- CrAlO2Cl2 (space group Pmm2): LDA+U maximum local spin moment 2.882 Bohr magnetons
- monoclinic gallium aluminum nitride Ga5AlN6 (space group No. 8): DFT-PBE lowest zone-centre optic mode frequency (negative when imaginary) 120.8 cm^-1, direction-averaged optical dielectric constant 5.707, long-wavelength index of refraction (isotropic average) 2.389
- ZrPt3Se8 (space group P2/m), at 2 GPa: PBE+D3(BJ) a-axis lattice constant 6.347 angstrom, lattice constant b 3.732 angstrom, unit cell dimension c 10.41 angstrom, calculated density 8.810 g/cc, mean distance to the closest neighbouring atom 2.544 angstrom, minimum first-shell coordination distance d_min of Pt 2.496 angstrom
- AgZr2 (space group Cmmm): MACE-MPA-0 (machine-learned potential) E_form 0.0 eV/atom
- TiPdTe2S2 (space group P2/m): DFT-r2SCAN calculated density 5.707 g/cc, mean distance to the closest neighbouring atom 2.530 angstrom, a-axis lattice constant 6.001 angstrom, lattice constant b 3.629 angstrom, unit cell dimension c 6.329 angstrom, ∠(a, c) of the conventional cell 91.29 degrees
- NaI (space group Fm-3m): GLLB-SC calculated lowest direct bandgap 6.712 eV; vs expt.: band gap 5.9 eV (300 K, Tl-activated scintillator)
- monoclinic AgSbCl4 (space group No. 12): PBE+D3(BJ) volume per atom 27 A^3/atom
- cubic ordered Mg0.75Cd0.25O (space group No. 221): DFT-r2SCAN bulk modulus 161 GPa
- orthorhombic chromium niobium oxide CrNbO4 (space group No. 31): DFT-PBEsol E_form -2.3 eV/atom
- rhombohedral ordered Na0.5Li0.5NbO3 (space group No. 146), (0001)-plane biaxial strain: +0.5%: DFT-PBE volume per atom 12 A^3/atom
- cubic titanium nitride TiN (space group No. 225), with the lattice vectors of HfN: DFT-PBE electronic DOS in a window of about ±0.2 eV centered on the Fermi energy 0.572 states/eV per atom, ⟨vF⟩ 5.575 10⁵ m/s, Hill-averaged shear modulus GH 95.16 GPa, Hill Young's modulus EH 219.9 GPa, elastic stiffness coefficient c11 188.2 GPa, elastic stiffness coefficient c12 65.55 GPa; vs expt.: unstrained TiN (cubic, Fm-3m): shear modulus 192 GPa, Young's modulus 370 GPa
- TaNbGe4 (space group F222): PET-MAD-S 1.6 (machine-learned potential) lowest zone-centre optic mode frequency (negative when imaginary) 100.1 cm^-1
- tetragonal TaWRu3Co3 intermetallic (space group No. 99), (001)-plane biaxial strain: +0.75%: optB88-vdW electronic DOS in a window of about ±0.2 eV centered on the Fermi energy 0.900 states/eV per atom, strain energy 2.104 meV atom⁻¹, ⟨σ∥⟩ (tension positive) 2.845 GPa
- Pb6S5Se (space group P-3m1), +4.5% biaxial strain in the (0001) plane, other dimensions held: DFT-r2SCAN electron effective mass 0.19 m_e
- Sc7AlN8 (space group Fmm2): DFT-r2SCAN hole effective mass mh* harmonically averaged over directions 0.381 m_e
- trigonal SnWS2Se2 (space group No. 156): optB88-vdW elastic stiffness coefficient c33 39.19 GPa, elastic stiffness coefficient c44 10.61 GPa, ν (Hill average) 0.254
- tetragonal strontium titanium molybdenum sulfide Sr2TiMoS6 (space group No. 87): MACE-MPA-0 (machine-learned potential) (remark: without LO-TO splitting) highest optical phonon frequency at Γ 375 cm^-1
- cubic perovskite SrTiO3, (001)-plane biaxial strain: +3%: DFT (LDA) volume per atom 12 A^3/atom; vs expt.: unstrained SrTiO3 (Pm-3m): volume 11.91 Å³/atom (diffraction)
- hexagonal RbPb2PBr2 (space group No. 187), (0001)-plane biaxial strain: +2%: HSE06@PBE calculated E_gap 0.4 eV
- rock-salt LaS (space group Fm-3m): DFT-PBEsol volume per atom 25 A^3/atom; vs expt.: volume 25.08 Å³/atom (diffraction)
- Ti2ZnSn (space group Pmmm), at 6 GPa: DFT-PBE lowest zone-centre optic mode frequency (negative when imaginary) 116.4 cm^-1
- rhombohedral ScBN2 (space group No. 160): rev-vdW-DF2 calculated density 3.491 g/cc, mean distance to the closest neighbouring atom 1.706 angstrom, a-axis lattice constant 2.995 angstrom, unit cell dimension c 15.39 angstrom, average distance from the Sc site to its 3 nearest neighbors 1.987 angstrom
- trigonal Ga2AlNAs2 (space group No. 156), (0001)-plane biaxial strain: -0.75%: DFT-PBE electronic DOS in a window of about ±0.2 eV centered on the Fermi energy 0.106 states/eV per atom, strain energy 1.191 meV atom⁻¹, ⟨σ∥⟩ (tension positive) -1.136 GPa
- monoclinic TiSi3O8 (space group No. 12), (010)-plane biaxial strain: +0.75%: PBEsol+U calculated lowest direct bandgap 2.205 eV